Q: What does r²SCAN+U give for MgFeTi(PO4)3 (R3c)?
A: The largest atomic moment is 4.00 μB, the magnetisation is 0.00 T and the lead of parallel spins over the best other order is -17 meV per magnetic atom.

Q: What does r²SCAN+U give for rhombohedral MnNbCl6 (R-3, #148)?
A: The density is 3.14 g/cm³ and the energy above competing phases is 71 meV/atom.

Q: What does DFT (PBEsol) give for orthorhombic Ba2Ni3N2 (Aea2, #41)?
A: The bulk modulus is 83 GPa.

Task: estimate the the Boltzmann equation for a metal (r²SCAN, scaled by Ziman's formula, with PBEsol's spin-orbit correction) result for Zr8Sn (I4/mmm).
Answer: phonon-limited resistivity at 77 K by Ziman's formula in r2SCAN, with any correction for spin-orbit coupling 16.42 μΩ cm

Task: estimate the r²SCANh result for Ca4AsCl5 (C2/m).
Answer: electronic permittivity 3.27, lowest optical vibration at Γ 59 cm⁻¹ and highest vibration at Γ, with the longitudinal shift 299 cm⁻¹

Task: estimate the Eliashberg theory (on r²SCAN's linear response, with PBEsol's spin-orbit correction) result for cubic YHg (Pm-3m, #221).
Answer: Sommerfeld coefficient γ in r2SCAN, with any correction for spin-orbit coupling 4.53 mJ/(mol K²), superconducting temperature by anisotropic Eliashberg theory in r2SCAN, with any correction for spin-orbit coupling 1.0 K, electron-phonon coupling λ 0.57, superconducting temperature by isotropic Eliashberg theory 1.0 K, London penetration depth without defects 53 nm and coherence length without defects in r2SCAN, with any correction for spin-orbit coupling 533 nm

Q: What does r2SCAN meta-GGA give for rhombohedral Ti4MoC5 (R-3m, #166)?
A: The resistivity at 300 K of a square wire 8 nm wide in r2SCAN, with any correction for spin-orbit coupling is 64.8 μΩ cm, the Drude lifetime of the electrons at 300 K is 9.25 fs, the phonon-limited resistivity at 77 K by Ziman's formula in r2SCAN, with any correction for spin-orbit coupling is 4.37 μΩ cm, the plasma energy in r2SCAN is 3.75 eV, the rise of the phonon-limited resistivity with temperature at 300 K in r2SCAN, with any correction for spin-orbit coupling is 0.427 % per K and the ratio of the highest to the lowest resistivity by direction in r2SCAN, with any correction for spin-orbit coupling is 1.10.

Q: What does r2SCAN meta-GGA give for the (010) surface of orthorhombic CaCd3O4 (Imm2, #44)?
A: The surface energy is 0.66 J/m².

Q: What does full matrix elements in PBEsol, on HSE06's bands give for Ba3AlAs3 (Cmce)?
A: The electron mobility from full matrix elements is 39 cm²/(V s).

Task: estimate the G0W0 with spin-orbit coupling result for orthorhombic Cd2ZnSe3 (Imm2, #44).
Answer: calculated band gap 1.77 eV
As measured, Cd2ZnSe3 (alloy, P63mc) has a band gap of 1.99 eV (295 K, photoluminescence).

Task: estimate the r2SCAN meta-GGA result for orthorhombic Mg3MoN4 (Pmn2_1, #31).
Answer: electronic permittivity by r2SCAN 4.88

Q: What does r²SCAN+U give for tetragonal ZnMnSnO4 (P4_122, #91)?
A: The volume is 12.0 Å³ per atom.

Task: estimate the r²SCAN+rVV10 result for rhombohedral CdBiAs (R3m, #160).
Answer: bulk modulus 46 GPa

Task: estimate the r²SCAN+rVV10 result for Rb2NiP2 (Cmcm).
Answer: magnetic moment 0.00 μB per atom

Task: estimate the r²SCAN's bands and phonons, by Fröhlich's formula result for tetragonal BeAl2SiN4 (I-42m, #121).
Answer: Fröhlich coupling α of the more strongly coupled carrier, with r2SCAN's phonons 2.0

Q: What does r²SCAN+U give for trigonal KNiGaF6 (P312, #149) (remark: the magnetic order is undecided)?
A: The largest atomic moment is 1.75 μB, the magnetisation is 0.17 T and the lead of parallel spins over the best other order is 0.0 meV per magnetic atom.